{"formula": "orthorhombic Al6AsS4", "sg": "#63", "xc": "r²SCAN", "cell volume per atom [A^3/atom]": 19}
{"formula": "Sc3AuIn2", "sg": "P4/mmm", "xc": "LDA", "cell volume per atom [A^3/atom]": 20}
{"formula": "hexagonal ordered InSb0.5As0.5", "sg": "#187", "case": "at 3 GPa", "xc": "r²SCAN", "cell volume per atom [A^3/atom]": 25}
{"formula": "In8Ge3", "sg": "C2/m", "case": "+1.2% biaxial strain in the (001) plane", "xc": "PBEsol", "cell volume per atom [A^3/atom]": 24}
{"formula": "B-type scandia", "sg": "#12", "case": "at 1.5 GPa", "xc": "r²SCAN", "cell volume per atom [A^3/atom]": 11, "experiment": "Sc2O3 (Ia-3) at ambient pressure: volume = 11.89 Å³/atom (296 K, diffraction)"}
{"formula": "hexagonal U2Co3Si", "sg": "#194", "case": "+2.4% biaxial strain in the (0001) plane", "xc": "r²SCAN", "remark": "doubtful", "cell volume per atom [A^3/atom]": 15}
{"formula": "orthorhombic Nb11W", "sg": "#71", "case": "at 20 GPa", "xc": "GFN1-xTB (tight binding)", "cell volume per atom [A^3/atom]": 17}
{"formula": "ilmenite zinc metastannate", "xc": "r²SCAN", "cell volume per atom [A^3/atom]": 11}
{"formula": "tetragonal SbSO", "sg": "#139", "xc": "TM", "cell volume per atom [A^3/atom]": 17}
{"formula": "cubic NiRu", "sg": "#221", "xc": "CHGNet 0.3.0 (machine-learned potential)", "cell volume per atom [A^3/atom]": 13}
{"formula": "tetragonal germanium(IV) sulfide", "sg": "#122", "case": "-1% biaxial strain in the (100) plane", "xc": "LDA", "cell volume per atom [A^3/atom]": 21, "experiment": "unstrained GeS2 (I-42d): volume = 22.88 Å³/atom (diffraction)"}
{"formula": "RuTi4Al5", "sg": "P4/mmm", "xc": "r2SCAN+SOC", "cell volume per atom [A^3/atom]": 16}